At the PBE+D3(BJ) level, Bi2 Sb2 Se3 Te3 (space group Pm) shows a volume of 30.0 Å³ per atom.
According to DFT (LDA), Br2 Pb1 (space group P6_3mc) has a volume of 32.6 Å³ per atom. As measured, Br2 Pb1 (Pnma) has a volume of 30.32 Å³/atom (diffraction).
According to PET-OMat-S (machine-learned potential), Al8 In2 N12 Sc1 Y1 (space group Cm) has a volume of 12.2 Å³ per atom.
According to MACE-MPA-0 (machine-learned potential), α-quartz SiO2 (space group P3_221) has a volume of 13.4 Å³ per atom. Measurements on SiO2 (P3221) find a volume of 12.57 Å³/atom (diffraction).
According to DFT (PBE), CaGa2P2 (space group P63/mmc) has a volume of 21.4 Å³ per atom.
At the CHGNet 0.3.0 (machine-learned potential) level, Ni3 O8 Si1 Ti1 Zn1 (space group R3m) shows a volume of 10.3 Å³ per atom.
According to PET-OMat-S (machine-learned potential), CaPd2As2 (space group I4/mmm) has a volume of 19.5 Å³ per atom.
According to r²SCAN+D3(BJ), Hf3 O8 W1 (space group P-4m2) has a volume of 10.7 Å³ per atom.
At the PET-OMat-S+D3(BJ) (machine-learned potential) level, Mo2 S3 Se1 (space group Cm) shows a volume of 17.9 Å³ per atom.
According to DFT (LDA), Ir1 O8 V3 (space group P2/m) has a volume of 9.6 Å³ per atom.
According to DFT (PBE), CaCu5-type LaNi5 (space group P6/mmm) has a volume of 14.4 Å³ per atom. Experimentally, LaNi5 (P6/mmm) has a volume of 14.42 Å³/atom (diffraction).
At the SevenNet-l3i5 (machine-learned potential) level, Cd3 Mg2 O6 Zn1 (space group Cm) shows a volume of 14.5 Å³ per atom.
At the PET-OMat-S (machine-learned potential) level, As1 Ga3 N2 (space group Cmc2_1) shows a volume of 14.9 Å³ per atom.
At the PBE+D3(BJ) level, Mo1 S3 Se1 W1 (space group Cm) shows a volume of 17.9 Å³ per atom.
According to DFT (PBEsol), orthorhombic ZnSiN2 (space group Pna21) has a volume of 10.3 Å³ per atom.
According to DFT (PBEsol), orthorhombic CrB has a volume of 8.1 Å³ per atom. Experimentally, CrB (Cmcm) has a volume of 8.50 Å³/atom (diffraction).
According to DFT (LDA), wurtzite CdS has a volume of 24.4 Å³ per atom. Experiment gives it a volume of 25.12 Å³/atom (diffraction).
According to PET-OMAD-S (machine-learned potential), Ge1 Pd2 Si1 (space group Pmn2_1) has a volume of 15.2 Å³ per atom.
According to PET-OMat-S (machine-learned potential), Cd4 Mg1 Se3 Te5 Zn3 (space group Pm) has a volume of 30.9 Å³ per atom.
According to SevenNet-0 (machine-learned potential), Cd1 O7 V2 Zn1 (space group C2) has a volume of 13.7 Å³ per atom.
According to PET-OMat-S (machine-learned potential), Si3C (space group Fmm2) has a volume of 15.7 Å³ per atom.
At the rigid-ion Morse (force field) level, O4 Si1 Sn1 (space group F222) shows a volume of 18.2 Å³ per atom.
At the PET-OMat-S (machine-learned potential) level, AlIn2GaAs4 (space group P-42m) shows a volume of 26.5 Å³ per atom.
According to SevenNet-0 (machine-learned potential), Ag1 Co1 In4 Ni5 Pd1 (space group Pmm2) has a volume of 16.7 Å³ per atom.
At the DFT (LDA) level, CsKGeF6 (space group P3m1) (remark: doubtful: it relaxed to a cell whose proportions differ from the given one's by over 8%) shows a volume of 15.0 Å³ per atom.
At the optB88-vdW level, Zr3NbMoWN6 (space group Cm) shows a volume of 11.6 Å³ per atom.
According to Stillinger-Weber (force field), Hg2SeTe (space group P3m1) has a volume of 30.8 Å³ per atom.
At the DFT (r2SCAN) level, Al1 Ga1 O6 Y2 (space group R3) shows a volume of 10.6 Å³ per atom.
According to DFT (PBE), C3 Ge3 Si8 Sn2 (space group P3m1) has a volume of 18.8 Å³ per atom.
At the PET-OMat-S+D3(BJ) (machine-learned potential) level, hexagonal GeO2 shows a volume of 13.7 Å³ per atom. In experiments on GeO2 (P3121), the volume is 13.53 Å³/atom (diffraction).
According to PBE+D3(BJ), Ga2TeSe (space group Cm) has a volume of 26.6 Å³ per atom.
According to DFT (PBE), Al1 N6 Sc5 (space group C2/m) has a volume of 11.1 Å³ per atom.